Calculated properties

- BiTaTi2 (space group P4/mmm): HSE12s cell volume per atom 18.5 Å^3/atom
- Co2Si3W (space group P-4m2): PET-OMat-S (machine-learned potential) cell volume per atom 13.7 Å^3/atom
- Cs2F6GaLi (space group Fm-3m): rev-vdW-DF2 cell volume per atom 15.9 Å^3/atom [observed: Cs2F6GaLi (P-3m1): volume 17.20 Å³/atom (diffraction)]
- AuGaSeTe (space group Cc): PBEsol cell volume per atom 26.7 Å^3/atom
- Ga2Al2P3Sb (space group Cmm2): r²SCAN cell volume per atom 22.4 Å^3/atom
- NbO4Tl3 (space group Imm2), at 4 GPa: PBEsol cell volume per atom 18.5 Å^3/atom
- γ-lead tetragermanate: r²SCAN cell volume per atom 12.7 Å^3/atom [observed: volume 12.59 Å³/atom (diffraction)]
- AlBaZn2 (space group R-3m): r²SCAN cell volume per atom 25.1 Å^3/atom